DFT results

B3AlNP3 (Amm2) by DFT-PBEsol => volume 12 Å^3/atom
VS2 (P42/mnm) by DFT (r2SCAN) => volume 17 Å^3/atom
tetragonal Pt4Co (I4/m, no. 87) by SevenNet-l3i5 (machine-learned potential) => volume 15 Å^3/atom
monoclinic IrNiAg5 (Cm, no. 8) by hybrid DFT (HSE06) => volume 16 Å^3/atom
monoclinic Ag2HgSiOSe3 (Cm, no. 8) by DFT (r2SCAN) => volume 23 Å^3/atom
Lu2CAt2 (P-3m1) by HSE06+D3 => volume 27 Å^3/atom
RbHS (P21/m) by PET-MAD-S 1.6+D3(BJ) (machine-learned potential) => volume 25 Å^3/atom
BaMgGe (Pnma) by DFT (r2SCAN) => volume 28 Å^3/atom [expt.: BaMgGe (P4/nmm): volume = 28.42 Å³/atom (diffraction)]
tetragonal NiTaO4 (I4_1md, no. 109) by DFT-PBEsol => volume 10 Å^3/atom
monoclinic Rb5Cl4I (C2/m, no. 12) by hybrid DFT (HSE06) => volume 40 Å^3/atom
monoclinic Ca2W2N5 (C2/m, no. 12) by DFT-PBEsol => volume 14 Å^3/atom
orthorhombic MgN6 (Fddd, no. 70) by DFT-PBEsol (remark: doubtful: it relaxed to a cell whose proportions differ from the given one's by over 8%) => volume 18 Å^3/atom